Ga2PSb (P-4m2), Ge substituting for Ga (site 4 of 5), 6.25% Ge by DFT (PBEsol) → cell parameter a 4.115 Å, c-axis length 22.80 Å, mean dopant–neighbour distance over the 4 closest atoms 2.408 Å, volume change per atom 0.262 %
Zn₂SiO₄-II by DFT (PBE) → cell parameter a 7.123 Å, c-axis length 6.518 Å [experiment: a = 7.007, c = 6.464 Å (diffraction structure refinement)]